Simulation summary

| Formula | Space group | Case | Method | Remark | Result | lab value |
|---|---|---|---|---|---|---|
| IrRh6In | P4/mmm, #123 | +3% uniaxial strain along [001] | DFT-r2SCAN | doubtful: two programs disagree under PBEsol | extinction coefficient at 589 nm 5.572 | - |
| Pt3Sn | Fm-3m, #225 | - | PET-OMat-S (machine-learned potential) | - | energy of formation -0.24 eV per atom | Pt3Sn (Pm-3m): formation enthalpy -200.8 kJ/mol (298 K, direct calorimetry) |
| Sr2AgAuO4 | C2/m | - | MS-PBEl | - | mean electron mass 1.24 electron masses | - |
| RbY2TlSe4 | P-6m2, #187 | - | DFT-HSE06 | - | calculated band gap 2.47 eV | - |
| TiFe5Co3 | Imm2, #44 | - | SevenNet-l3i5 (machine-learned potential) | - | bulk modulus 211 GPa | - |
| NiAl3 | Pmmm, #47 | -0.8% biaxial strain in the (001) plane | EAM (force field) | without LO-TO splitting | top optical phonon 364 cm⁻¹ | - |
| GaAl2BN4 | P2/m, #10 | - | MS0 | - | mean electron mass 0.43 electron masses | - |
| Ba4PtAu | C2/m, #12 | - | BEEF-vdW | - | density of states within about 0.2 eV of the Fermi level 0.762 states/eV per atom | - |
| SnPt3Te8 | C2/m, #12 | - | r2SCAN+D3(BJ) | - | density 9.074 g/cm³; mean distance to the nearest neighbour 2.728 Å; lattice constant a 10.92 Å; lattice constant b 8.171 Å; lattice constant c 7.073 Å; β of the conventional cell 90.36 ° | - |
| Fe4Mn3Ni | Pmmm, #47 | - | DFT-PBEsol | - | volume 10.7 Å³ per atom | - |
| CrMoAs2 | Pmc21, #26 | - | DFT-r2SCAN | - | longest distance from Cr to its first shell of neighbours 2.549 Å | - |
| ordered Ba0.25Ca0.75Se | I4/mmm, #139 | - | PET-OMAD-S (machine-learned potential) | - | shear modulus (Hill average) 28.05 GPa; Young's modulus (Hill average) 70.16 GPa; highest zone-centre vibration of the computed cell 214.4 cm⁻¹; energy relative to the P4/mmm order 5.021 meV/atom; Poisson's ratio (Hill average) 0.251; longitudinal speed of sound in a polycrystal 4.469 km/s | - |
| Ba2CaB2Se6 | C2/m, #12 | - | DFT-r2SCAN | - | volume 27.7 Å³ per atom | - |
| MgPb5Se6 | R32, #155 | - | DFT-PBEsol | - | onset of strong absorption (10 per μm) 1.538 eV; reflectance at 589 nm 41.11 %; refractive index at 589 nm 4.310; extinction coefficient at 589 nm 1.038; refractive index at 193 nm 1.032; extinction coefficient at 193 nm 1.585 | - |
| CaH2 | Fm-3m | - | DFT-HSE06 | - | energy of formation -0.59 eV per atom | CaH2 (Pnma): formation enthalpy -186.3 kJ/mol (298 K) |
| RaMgPH | P3m1 | - | DFT-HSE06 | - | calculated band gap 2.68 eV | - |
| RhSnTe | P21/c, #14 | at 1 GPa | DFT-HSE06 | - | calculated band gap 0.56 eV | - |
| Zn5CuSiO8 | Immm | - | DFT-r2SCAN | doubtful: two programs disagree under PBEsol | largest spin moment on one atom 0.625 μB | - |
| Ga5N2P2As | C2, #5 | C2 order | PET-OMat-S+D3(BJ) (machine-learned potential) | - | shear modulus (Hill average) 56.05 GPa; Young's modulus (Hill average) 142.0 GPa; highest zone-centre vibration of the computed cell 538.0 cm⁻¹; energy relative to the Imm2 order -1.418 meV/atom; Poisson's ratio (Hill average) 0.267; Vickers hardness (empirical estimate) 8.464 GPa | - |
| WSn3S5Se3 | Cm, #8 | - | DFT-PBEsol | - | density of states within about 0.4 eV of the Fermi level 0.415 states/eV per atom | - |
| Sr2LuBiO6 | C2/m, #12 | +0.8% biaxial strain in the (010) plane | DFT-HSE06 | - | lattice constant a 10.26 Å; lattice constant b 5.884 Å; lattice constant c 5.975 Å; density 7.380 g/cm³; mean distance to the nearest neighbour 2.189 Å; shortest distance from Lu to its first shell of neighbours 2.198 Å | - |
| TaMnNi2 | I4/mmm | on the lattice of TaMnPt2 | BEEF-vdW | - | net moment 0.73 μB per atom | - |
| Pt3Ni2CuAl6 | Cmmm, #65 | - | DFT-PBEsol | - | volume 13.3 Å³ per atom | - |
| ZrTa5Si4 | P4/m | - | PET-OMat-S (machine-learned potential) | - | energy of formation -0.61 eV per atom | - |